Simulation summary

ZrSi (No. 63)
functional: DFT-PBE
crystal density: 4.791 g cm⁻³
mean nearest-neighbour (NN) spacing: 2.753 Å
cell length a: 3.741 Å
cell parameter along the b axis: 6.466 Å
unit-cell edge length c: 6.838 Å
mean bond length between the Zr site and its 10 nearest neighbours: 3.082 Å
measured: a = 3.764, b = 9.917, c = 3.748 Å (diffraction, on the paper's own axes); ZrSi (B27 orthorhombic, Pnma): density = 5.56 g/cm³

WTiMo2Se8 (No. 6)
functional: PBE+D3(BJ)
ΔE_f: -0.6 eV/atom

Ga2AlP3 (No. 119), fixed Ga2AlAs3 cell
functional: HSE06@PBE
calculated minimum vertical band gap: 2.005 eV

ZrTiP2Cl2, two-dimensional crystal
functional: DFT-HSE06
calculated minimum vertical band gap: 2.507 eV

rock-salt YN (No. 225), +1.6% [110] uniaxial strain, lateral dimensions fixed
functional: DFT-PBEsol
remark: doubtful: the gap is so narrow that the bands may be crossed or inverted
calculated energy gap: 0.1 eV
measured: unstrained YN (Fm-3m): band gap = 1.5 eV

Hf4TiCN4 (No. 160), -1.5% (0001) biaxial strain
functional: MACE-MPA-0 (machine-learned potential)
V/N: 11 Å3/atom

InGaScN3 (No. 107)
functional: DFT-r2SCAN
calculated energy gap: 0.6 eV

Ga8Te3Se3S2 (Cm)
functional: SevenNet-0+D3(BJ) (machine-learned potential)
ΔE_f: -0.5 eV/atom

ThGeSe (No. 139), +2.4% [100] uniaxial strain, lateral dimensions fixed
functional: DFT-PBEsol
remark: doubtful
density of states N(E) averaged over approximately E_F ± 0.2 eV: 0.198 states/eV per atom

rutile HfO2
functional: rev-vdW-DF2
calculated energy gap: 4.0 eV
measured: HfO2 (monoclinic, P21/c): band gap = 5.7 eV

α-GaPO4, +2.4% (0001) biaxial strain
functional: HSE06@PBE
calculated energy gap: 6.7 eV
measured: unstrained GaPO4 (P3121): band gap = 7.1 eV

Mg3Hg3Se5S (Cm)
functional: DFT-PBE
V/N: 28 Å3/atom